DFT results

ordered RbNiBr₁.₅Cl₁.₅ (P6₃/mmc)
functional: r²SCAN+rVV10
atomic volume: 25.7 Å^3/atom

PbC₈Bi (Pmmm)
functional: r²SCAN+rVV10
atomic volume: 15.6 Å^3/atom

CaPa₂As₄ (I4̄2d)
functional: r2SCAN
atomic volume: 23.0 Å^3/atom

monoclinic lithium boron nitride
functional: r²SCANh
atomic volume: 9.2 Å^3/atom
measured: Li3BN2 (P42/mnm): volume = 9.45 Å³/atom (diffraction)